Computed values

compound	space group	lab value	theory	remark	result
trigonal Li3Nb6O11	P-3m1	-	r²SCAN	-	volume 11.6 Å³ per atom
rhombohedral CsPd3PbS2	R-3m	-	r²SCAN	-	net moment 0.12 μB per atom
tetragonal Co5B2P	I4/mcm	-	GGA-PBE	-	net moment 0.00 μB per atom
orthorhombic PtSn4	Ccce	-	r²SCAN	-	energy of formation -0.22 eV per atom
ZnGeAs2	Pm	ZnGeAs2 (I-42d): density 5.26 g/cm³ (298 K, pycnometry)	rev-vdW-DF2	-	density 5.20 g/cm³; energy above competing phases 24 meV/atom; states at Fermi level 0.03 per eV per atom
tetragonal NaMn2SbTe	I4_1md	-	r²SCAN	-	density 4.60 g/cm³; energy above competing phases 18 meV/atom; cohesive energy 3.03 eV/atom
γ-sodium ferrite	-	-	r²SCAN	-	theoretical least direct gap 2.62 eV
CsCrF6	R-3	-	r2SCAN+U	the magnetic order is undecided	net moment 0.12 μB per atom
trigonal Li2Pd3O7	P3	-	r²SCAN	-	density 5.27 g/cm³; energy above competing phases 65 meV/atom; cohesive energy 3.85 eV/atom
CsSnI3	C2/m	-	r2SCAN+rVV10	-	density 4.69 g/cm³; cohesive energy 2.75 eV/atom
α-germanium(II) telluride	-	band gap 0.6 eV (distorted rock salt)	r2SCANh	-	theoretical band gap 0.84 eV
hexagonal Rb2Nb3Tc3Te6	P-6	-	r²SCAN	-	density 6.18 g/cm³; energy above competing phases -49 meV/atom; cohesive energy 4.49 eV/atom
ThUS3	Pnma	-	GGA-PBE	-	largest atomic moment 2.32 μB; magnetisation 0.00 T; size of the spin polarisation at Fermi level 0.0 %; lead of parallel spins over the best other order -11 meV per magnetic atom
CePd2As2	I4/mmm	-	r²SCAN	-	volume 19.3 Å³ per atom
monoclinic ordered Hg0.5Cd0.5O	C2/m	-	HSE	-	theoretical band gap 1.96 eV
orthorhombic Na2Rh3PdB4	C222	-	r²SCAN	-	energy of formation -0.30 eV per atom